DFT results

Within HSE06+D3(BJ), lithium monosilicide [P3m1] is found to have a computed electronic band gap of 0.00 eV. Within PBEsol+DMFT, TiHfTaGe6 [P2] (at 4.5 GPa) is found to have a computed electronic band gap of 0.00 eV. Within rMS-RPBEl, PdNi2Al [P4/mmm] is found to have a computed electronic band gap of 0.00 eV. Within HSE06+D3(BJ), PN2Cl5 [P1] is found to have a computed electronic band gap of 4.33 eV. Within r²SCAN+SOC, intermetallic NbCu [P6_3/mmc] is found to have a computed electronic band gap of 0.00 eV. Within HISS, NbWIrCu [Pmm2] is found to have a computed electronic band gap of 0.00 eV. BiSrAsO6 [P312] (+2.4% biaxial strain in the (0001) plane) was studied in r²SCAN, where its computed electronic band gap equals 1.73 eV. Within HSE06, Hg2Cd2Se3Te [Pm] (-0.75% biaxial strain in the (100) plane) is found to have a computed electronic band gap of 0.33 eV. Within GGA-PBEsol, intermetallic IrRh2 [P-3m1] is found to have a computed electronic band gap of 0.00 eV. Within PBEsol+DMFT, intermetallic ScZrRu2 [I4/mmm] is found to have a computed electronic band gap of 0.00 eV. Within GGA-PBEsol, Sc2MgGeO6 [R-3] (on the lattice of MgY2GeO6) is found to have a computed electronic band gap of 4.35 eV. Within GGA-PBEsol, CSi5 [P2/m] is found to have a computed electronic band gap of 0.00 eV. Within HISS, MgLa2TiO6 [C2/m] (+1.2% uniaxial strain along [001]) is found to have a computed electronic band gap of 5.71 eV. Within HSE06, Ca3MgO4 (calcium magnesium oxide) [Pmmm] is found to have a computed electronic band gap of 5.63 eV. Ta8Ge3C [P422] was studied in LDA, where its computed electronic band gap equals 0.00 eV. intermetallic W2AuPd3 [Pmm2] (+2.4% uniaxial strain along [001]) was studied in r²SCAN+D3(BJ)+SOC, where its computed electronic band gap equals 0.00 eV. chalcopyrite copper indium disulfide (-2% biaxial strain in the (100) plane) was studied in B3LYP, where its computed electronic band gap equals 1.44 eV. When unstrained CuInS2 (chalcopyrite, I-42d) is measured, the band gap is 1.55 eV (single crystal, 4.2 K, photoluminescence). MgHg2Zn5S8 (magnesium mercury zinc sulfide) [P3m1] was studied in M06-2X, where its computed electronic band gap equals 4.25 eV. CsRbS (cesium rubidium sulfide) [F-43m] was studied in RS-DDH, where its computed electronic band gap equals 3.79 eV. hexagonal hafnium diboride (-1.5% uniaxial strain along [11-20]) was studied in TM, where its computed electronic band gap equals 0.00 eV. Experiment gives unstrained HfB2 (P6/mmm) a band gap of 0 eV (a metal, no gap). Within LDA, Fe2Ni2Al [R-3m] is found to have a computed electronic band gap of 0.00 eV. LaFBr2 [P63/mmc] was studied in BEEF-vdW, where its computed electronic band gap equals 3.10 eV. Within PBEsol0, Cs4HCl2Br [P2/m] is found to have a computed electronic band gap of 4.84 eV. Within r²SCAN, PbCs2SeSO8 [R3m] is found to have a computed electronic band gap of 4.27 eV. K2Rb2OBr2 [I4/mmm] was studied in LC-ωPBE, where its computed electronic band gap equals 7.38 eV. Within optB86b-vdW, V5RuSi2 (vanadium ruthenium silicide) [P-4m2] is found to have a computed electronic band gap of 0.00 eV. Within r²SCAN, Ta3RuN4 (tantalum ruthenium nitride) [P-3m1] (on the lattice of Mo3RuN4) is found to have a computed electronic band gap of 0.00 eV. Within GGA-PBEsol, CrCu3Te4 [P-43m] is found to have a computed electronic band gap of 0.00 eV. Within HSE03, intermetallic SrCuGa [P6_3/mmc] is found to have a computed electronic band gap of 0.00 eV. Within r²SCAN, CaBaPBr [R3m] is found to have a computed electronic band gap of 1.71 eV. elemental silicon [Ia-3] (-1.2% uniaxial strain along [111]) was studied in rSCAN, where its computed electronic band gap equals 0.00 eV. As measured, unstrained Si (BC8, Ia-3) has a band gap of 0.03 eV (direct). Ga4AlPAs4 [R3m] (at 2 GPa) was studied in GW (G₀W₀@HSE06), where its computed electronic band gap equals 2.18 eV.